{"compound": "Sb2Se3", "space_group": "#62", "system": "two-dimensional structure, 1L nanosheet", "method": "DFT (LDA)", "E_vac − E_VBM [eV]": 5.43, "measured": "Sb2Se3 (orthorhombic, Pbnm setting, Pnma): ionisation energy = 5.13 eV ((100) face, XPS valence band edge and secondary electron cut-off)"}
{"compound": "rutile-type SiO2 (110)", "system": "9.0 Å thick film", "method": "PBE+D3", "E_vac − E_VBM [eV]": 7.76, "measured": "SiO2 (amorphous): ionisation energy = 9.4 eV"}
{"compound": "In2GaAs3 (100)", "space_group": "#119", "system": "4.2 Å thick film", "method": "DFT (PBEsol)", "E_vac − E_VBM [eV]": 5.08}
{"compound": "InGaSSe", "space_group": "#160", "system": "two-dimensional structure, N = 2 layers", "method": "PBE+D3(BJ)", "remark": "doubtful", "E_vac − E_VBM [eV]": 5.29}
{"compound": "alpha-cristobalite-like CO2 (100)", "system": "4.0 Å thick film", "method": "HSE06@PBE", "E_vac − E_VBM [eV]": 9.39}
{"compound": "Ga3P2As (100)", "space_group": "#119", "system": "5.8 Å thick film", "method": "SCAN", "E_vac − E_VBM [eV]": 5.39}
{"compound": "In2SeS", "space_group": "#160", "system": "two-dimensional structure, N = 4 layers", "method": "HSE06@PBE", "remark": "doubtful", "E_vac − E_VBM [eV]": 6.30}
{"compound": "sinoite (Si2N2O)", "system": "(010) surface, 5.5 Å thick film", "method": "PBE0@PBE", "E_vac − E_VBM [eV]": 7.67}
{"compound": "In2Ga2P3As (11-20)", "space_group": "#160", "system": "6.1 Å thick film", "method": "DFT (PBE)", "E_vac − E_VBM [eV]": 5.21}
{"compound": "HfZrO4 (010)", "space_group": "#11", "system": "7.2 Å thick film", "method": "DFT (PBE)", "E_vac − E_VBM [eV]": 5.94}
{"compound": "AlInCO (11-20)", "space_group": "#156", "system": "8.7 Å thick film", "method": "PW91", "E_vac − E_VBM [eV]": 4.85}
{"compound": "ZrTiO4 (100)", "space_group": "#12", "system": "12.1 Å thick film", "method": "DFT (PBEsol)", "E_vac − E_VBM [eV]": 7.39}
{"compound": "In2BP2As (100)", "space_group": "#119", "system": "3.8 Å thick film", "method": "DFT (r2SCAN)", "E_vac − E_VBM [eV]": 4.47}
{"compound": "HfSnO4 (100)", "space_group": "#65", "system": "10.2 Å thick film", "method": "DFT (PBE)", "E_vac − E_VBM [eV]": 7.24}
{"compound": "HP3-SiS2 (110)", "system": "7.6 Å thick film", "method": "DFT (PBE)", "E_vac − E_VBM [eV]": 6.70}
{"compound": "4H-Ge (0001)", "system": "6.7 Å slab, dangling bonds saturated with H", "method": "DFT (LDA)", "E_vac − E_VBM [eV]": 4.17}